Computed values

Q: What does DFT-PBE give for SrV2C2 [P4mm] (spins alternating (110) planes)?
A: The net spin moment is 0.00 Bohr magnetons per atom.

Task: estimate the GFN1-xTB (tight binding) result for trigonal PbGe₅C₂ [P3m1, no. 156] (at 16 GPa).
Answer: average DOS within approximately ±0.2 eV of the Fermi level 0.154 states/eV per atom

Q: What does DFT-PBEsol give for rhombohedral lead hafnium titanium oxide Pb₂HfTiO₆ [R3m, no. 160]?
A: The cell length a is 5.680 Å, the unit-cell edge length c is 14.07 Å, the ρ is 9.335 g/cc and the mean nearest-neighbor separation is 2.061 Å.

Task: estimate the SevenNet-0+D3(BJ) (machine-learned potential) result for cubic double perovskite strontium aluminum tantalate.
Answer: ΔHf -3.21 eV/atom

Q: What does DFT (LDA) give for rhombohedral titanium chromium selenide TiCr₃Se₆ [R3, no. 146] (remark: doubtful: it includes the strain energy of another functional's geometry)?
A: The ΔHf is -0.63 eV/atom.

Task: estimate the DFT-PBE result for monoclinic titanium vanadium molybdenum nitride Ti₂VMoN₄ [Cm, no. 8] (+3.6% biaxial strain in the (010) plane).
Answer: cell length a 10.34 Å, lattice parameter b 2.900 Å, unit-cell edge length c 5.473 Å, ρ 6.162 g/cc, mean nearest-neighbor separation 2.047 Å and minimum distance from V to its nearest neighbors 2.016 Å

Q: What does PW91 give for nickeline (nickel arsenide)?
A: The computed energy gap is 0.00 eV.
Experimentally, it has a band gap of 0 eV (niccolite, metallic, no gap).

Task: estimate the DFT-PBEsol result for tetragonal HfSi₅Ge₆ [P-4m2, no. 115].
Answer: volume 22.5 Å3/atom

Task: estimate the MACE-MPA-0 (machine-learned potential) result for orthorhombic MgZnGeO₄ [I2₁2₁2₁, no. 24].
Answer: volume 12.6 Å3/atom

Task: estimate the DFT-PBEsol result for tetragonal iridium disulfide [P4₂/mnm, no. 136].
Answer: average DOS within approximately ±0.2 eV of the Fermi level 0.983 states/eV per atom

Task: estimate the DFT-r2SCAN result for Zr2NbCN2 [Cm] (Cm order with 67% unlike pairs).
Answer: E − E(Pm ordering) 0.139 meV per atom

Task: estimate the DFT-PBEsol result for MgZnSnO4 [Imma] (at 6 GPa).
Answer: cell length a 5.969 Å, lattice parameter b 6.180 Å, unit-cell edge length c 8.579 Å, ρ 5.717 g/cc, mean nearest-neighbor separation 1.994 Å and minimum distance from Zn to its nearest neighbors 2.083 Å

Q: What does RPBE give for hexagonal molybdenum niobium sulfide MoNbS₄ [P-6m2, no. 187] (+2.4% biaxial strain in the (0001) plane)?
A: The computed energy gap is 0.00 eV.

Task: estimate the PET-OMAD-S (machine-learned potential) result for rhombohedral In₃GaSbP₃ [R3m, no. 160] (-1.5% biaxial strain in the (0001) plane, other dimensions held) (remark: without LO-TO splitting).
Answer: ω_max(Γ) 319 cm⁻¹

Q: What does RPBE give for HfZrNb2O8 [Cm] (remark: doubtful)?
A: The average DOS within approximately ±0.4 eV of the Fermi level is 0.532 states/eV per atom.

Q: What does PET-OMat-S (machine-learned potential) give for CdZn3SO3 [Pm] (+1.5% biaxial strain in the (001) plane)?
A: The volume is 15.8 Å3/atom.

Task: estimate the DFT-PBEsol result for monoclinic lanthanum yttrium aluminum oxide LaY₅Al₂O₁₂ [Cm, no. 8].
Answer: computed energy gap 4.31 eV

Q: What does DFT (LDA) give for zinc-blende aluminum antimonide (at 1.5 GPa) (remark: without LO-TO splitting)?
A: The ω_max(Γ) is 331 cm⁻¹.
As measured, AlSb (F-43m) at ambient pressure has a highest zone-centre phonon of 319 cm⁻¹ (infrared reststrahlen reflectivity).

Q: What does DFT-PBEsol give for rhombohedral lanthanum chromium iron oxide La₂CrFeO₆ [R-3, no. 148] (remark: doubtful)?
A: The ρ is 7.308 g/cc, the mean nearest-neighbor separation is 2.016 Å, the cell length a is 5.406 Å, the unit-cell edge length c is 12.97 Å and the mean distance between the iron site and the 6 closest atoms is 1.926 Å.

Task: estimate the DFT (LDA) result for trigonal In₂CO [P3m1, no. 156].
Answer: volume 15.9 Å3/atom

Task: estimate the PET-OMat-S+D3(BJ) (machine-learned potential) result for orthorhombic scandium gallium nitride Sc₂GaN₃ [Immm, no. 71] (at 10 GPa).
Answer: volume 10.3 Å3/atom

Q: What does CHGNet 0.3.0 (machine-learned potential) give for AlGaV2Se8 [C2] (+1.5% biaxial strain in the (001) plane)?
A: The strain-induced change in total energy is 0.647 meV per atom and the average in-plane stress (tensile positive) is 0.246 GPa.

Q: What does DFT (LDA) give for cubic hafnium tin oxide HfSnO₄ [F-43m, no. 216]?
A: The computed minimum direct band gap is 3.927 eV.

Task: estimate the DFT-PBEsol result for GaAl2AsSb2 [Imm2] (at 3 GPa).
Answer: cell length a 4.179 Å, lattice parameter b 12.52 Å, unit-cell edge length c 5.892 Å, ρ 4.762 g/cc, mean nearest-neighbor separation 2.493 Å and minimum distance from As to its nearest neighbors 2.426 Å